DFT results

Mn<sub>2</sub>Y<sub>2</sub>O<sub>7</sub> (Fd-3m, No. 227), biaxially strained by +0.75% in the (001) plane by DFT (PBEsol) => largest atomic spin magnetic moment 2.783 μ_B, E(ε) − E(0) 1.299 meV atom⁻¹, average in-plane stress (σ<sub>xx</sub> + σ<sub>yy</sub>)/2 (tensile > 0) 2.825 GPa
FeCr<sub>3</sub>O<sub>6</sub> (R3, No. 146) by DFT (PBE) => largest atomic spin magnetic moment 3.796 μ_B
V<sub>2</sub>FeO<sub>3</sub>F<sub>6</sub> (C2, No. 5) by PBE+U => largest atomic spin magnetic moment 4.400 μ_B
V<sub>2</sub>MgO<sub>4</sub> (I4<sub>1</sub>/amd, No. 141), biaxially strained by +1% in the (001) plane, cell otherwise fixed by DFT (PBEsol) (remark: doubtful: differences from other cells or methods may come from unequal k-meshes, smearings or other settings) => largest atomic spin magnetic moment 1.285 μ_B [measured: unstrained V2MgO4 (I41/amd): ordered moment = 0.7 μB (for V, neutron diffraction)]
CoKAs<sub>3</sub>O<sub>9</sub> (Cc, No. 9) by DFT (r2SCAN) => largest atomic spin magnetic moment 2.720 μ_B
LiFeF4 (P21/c) by DFT (r2SCAN) => largest atomic spin magnetic moment 4.270 μ_B
orthorhombic CsScMn$_{2}$F$_{10}$ (Pmma) by DFT (r2SCAN) => largest atomic spin magnetic moment 3.880 μ_B
Sc<sub>2</sub>YTiO<sub>6</sub> (R32, No. 155) by SCAN => largest atomic spin magnetic moment 0.833 μ_B
CrN (I4/mmm), +1% uniaxial strain along [001] by DFT (PBEsol) => largest atomic spin magnetic moment 2.157 μ_B, E(ε) − E(0) 1.462 meV atom⁻¹, uniaxial stress σ (positive in tension) 5.791 GPa [measured: unstrained CrN (orthorhombic, Pnma): ordered moment = 2.4 μB (for Cr)]
FeVP<sub>2</sub>S<sub>6</sub> (C2, No. 5), biaxially strained by -1% in the (001) plane by r2SCAN+rVV10 => largest atomic spin magnetic moment 3.260 μ_B
MnRe<sub>2</sub>Ba<sub>3</sub>O<sub>9</sub> (P6<sub>3</sub>/mmc, No. 194) by DFT (r2SCAN) => largest atomic spin magnetic moment 4.440 μ_B
Ga<sub>3</sub>Fe<sub>2</sub>LiO<sub>8</sub> (Pmna, No. 53) by DFT (r2SCAN) => largest atomic spin magnetic moment 4.140 μ_B
NiCoBr<sub>4</sub>, sheet, biaxial in-plane strain ε = +1.5% by DFT (PBE) => largest atomic spin magnetic moment 2.418 μ_B
Pb2TiNbO6 (P4/mmm) by DFT (PBEsol) (remark: doubtful) => largest atomic spin magnetic moment 0.097 μ_B
CrZn<sub>2</sub>P<sub>2</sub>O<sub>9</sub> (C2, No. 5) by PBE+U => largest atomic spin magnetic moment 2.230 μ_B
HgMn2SeTe2 (P3m1) by DFT (PBEsol) (remark: not the ground state) => largest atomic spin magnetic moment 4.313 μ_B